Simulation summary

- TiAl₃ (P6₃/mmc): PET-OMAD-S (machine-learned potential) elastic Debye temperature θ_D 560.7 K [measured: TiAl3 (I4/mmm): Debye temperature 681 K (single crystal, 295 K, from elastic constants, ultrasonic velocities)]
- In₃GaAlN₅ (R3m): DFT (PBEsol) elastic Debye temperature θ_D 454.1 K
- CsCaLaCl6 (P312): DFT-LDA (remark: doubtful: it relaxed to a cell whose proportions differ from the given one's by over 8%) elastic Debye temperature θ_D 132.6 K
- InGa₃AlN₅ (Imm2): PET-OMat-S (machine-learned potential) elastic Debye temperature θ_D 581.2 K